Calculated properties

[MACE-MPA-0 (machine-learned potential)] orthorhombic Zn3SO2 (Cmc21), (110) facet, 10.2 Å film: γ_surf = 0.50 J/m²
[SevenNet-l3i5 (machine-learned potential)] rhombohedral NaLiTaNbO6 (R3), neutral Ta vacancy, 40-atom cell, from the pure elements: defect formation enthalpy ΔHf = 16.20 eV
[DFT (PBE)] monoclinic RuNiSi2 (P21), (100) facet, 13.7 Å film (remark: doubtful: it includes the strain energy of another functional's geometry): γ_surf = 2.40 J/m²
[DFT-LDA] vanadium(IV) oxide(R), (100) facet, 4.5 Å film: average nearest-neighbor distance = 1.770 Å, geometric slab thickness excluding atomic radii = 4.185 Å, shortest nearest-neighbor distance = 1.767 Å
[r2SCAN+D3(BJ)] monoclinic HfTiSe4 (C2/m): mean layer spacing = 6.122 Å
[SevenNet-l3i5 (machine-learned potential)] orthorhombic BaSrSnTiO6 (Pmm2): shear modulus (VRH average) = 81.61 GPa, VRH Young's modulus = 203.2 GPa, ω_max(Γ) of the simulation cell = 729.1 cm^-1, isotropic Poisson ratio (VRH) = 0.245, longitudinal wave speed cL in a polycrystal = 6.379 km s⁻¹, vt (polycrystal) = 3.706 km s⁻¹
[DFT (PBEsol)] hexagonal Hf5Zr (P-6m2): a = 3.162 Å, cell parameter along the c axis = 15.07 Å, crystallographic density Dx = 12.52 g/cm³, average nearest-neighbor distance = 3.096 Å, shortest nearest-neighbor distance = 3.087 Å
[SCAN] Tl (elemental thallium), (0001) surface slab, about 14 Å thick: work function Φ = 3.60 eV
[GFN1-xTB (tight binding)] hexagonal Mo3NbS8 (P-6m2) (remark: doubtful: it relaxed to a cell whose proportions differ from the given one's by over 8%): N(E) within ~0.4 eV of EF = 0.227 states/eV per atom
[DFT (PBEsol)] rhombohedral Al8C3N4 (R-3m), neutral N vacancy (site 2 of 2), 45-atom cell, from the pure elements: defect formation enthalpy ΔHf = 4.31 eV
[DFT (PBEsol)] AuIn (P4/mmm), (110) surface, 7.8 Å film: work function Φ = 4.45 eV
[HSE06@PBE] trigonal CsInI2 (P-3m1): calculated direct band gap = 3.204 eV
[DFT (PBEsol)] HfWNi4 (C2/m), (100) surface, 3.9 Å film: average nearest-neighbor distance = 2.509 Å, geometric slab thickness excluding atomic radii = 2.656 Å, shortest nearest-neighbor distance = 2.464 Å
[r2SCAN meta-GGA] tetragonal AlInP2 (P-4m2): shear modulus (VRH average) = 42.27 GPa, VRH Young's modulus = 107.8 GPa, ΔH_mix relative to AlP (F-43m) and InP (F-43m) = 14.39 meV per atom, isotropic Poisson ratio (VRH) = 0.275, longitudinal wave speed cL in a polycrystal = 6.069 km s⁻¹, vt (polycrystal) = 3.382 km s⁻¹
[PET-OMat-S (machine-learned potential)] Ni2CdPb (P-6m2): formation energy from the elements = 0.04 eV atom⁻¹
[DFT-LDA] monoclinic KRbTa2O6 (C2/m): CBM effective mass = 2.70 mₑ
[DFT (PBEsol)] orthorhombic NbW2Si6 (Fmmm): average volume per atom = 13.7 A^3/atom
[HSE06 hybrid DFT] tetragonal CuBS2 (I-42d), (110) facet, 7.0 Å film: ionization potential = 6.19 eV
[DFT (PBE)] Ni2GaAs (Pmn21), (010) surface, 10.9 Å film (remark: doubtful): DOS at the Fermi level = 0.421 states/eV per atom
[DFT (PBEsol)] monoclinic zirconium(IV) oxide, (001) facet, 8.0 Å film (remark: doubtful: the cells may differ in a second way, such as a distortion that only some of them made, so their differences needn't come from the stated change): calculated Eg = 3.87 eV [measured: bulk ZrO2 (monoclinic, P21/c): band gap = 5.83 eV (direct)]
[HSE06@PBE] wurtzite zinc telluride, (11-20) facet, 6.5 Å film: E_vac − E_CBM = 3.22 eV [measured: ZnTe (F-43m): electron affinity = 3.53 eV]
[r2SCAN meta-GGA] 2H-metallic silver, (0001) facet, 9.5 Å film: N(E) within ~0.2 eV of EF = 0.287 states/eV per atom
[r2SCAN meta-GGA] trigonal BeZn2S3 (P3m1): a = 3.691 Å, cell parameter along the c axis = 9.077 Å
[DFT (PBEsol)] monoclinic InGa3As4 (Cm), (010) facet, 10.2 Å film: ionization potential = 5.07 eV
[DFT (PBE)] wurtzite cadmium(II) telluride: formation energy from the elements = -0.46 eV atom⁻¹ [measured: CdTe (F-43m): formation enthalpy = -92.5 kJ/mol (single crystal, 298 K)]
[DFT (PBEsol)] tetragonal LaSi2TaO8 (I-4m2): a = 6.864 Å, cell parameter along the c axis = 5.987 Å, crystallographic density Dx = 5.934 g/cm³, average nearest-neighbor distance = 1.744 Å, mean nearest-neighbour (NN) distance of silicon for a coordination number of 4 = 1.648 Å
[DFT (PBEsol)] cubic RhAl3 (Pm-3m), Si at the Al position, 1 in 24: N(E) within ~0.4 eV of EF = 0.328 states/eV per atom
[HSE06@PBE] trigonal InGaP2 (P3m1), (11-20) facet, 8.0 Å film: calculated Eg = 2.36 eV [measured: bulk InGaP2 (alloy, F-43m): band gap = 1.9 eV (295 K)]
[HSE06@PBE] BiCl3, sheet: calculated Eg = 4.29 eV
[DFT-LDA] NiB (nickel monoboride), (001) surface slab, about 9 Å thick, with P for the outermost B: calculated Eg = 0.00 eV
[DFT (PBEsol)] Sc2TaNbO8 (P2): mean nearest-neighbour (NN) distance of scandium for a coordination number of 6 = 2.106 Å
[DFT (PBEsol)] tiemannite (mercury(II) selenide), (110) facet, 17.4 Å film: ionization potential = 5.22 eV [measured: HgSe (F-43m): ionisation energy = 5.8 eV (photoelectric threshold)]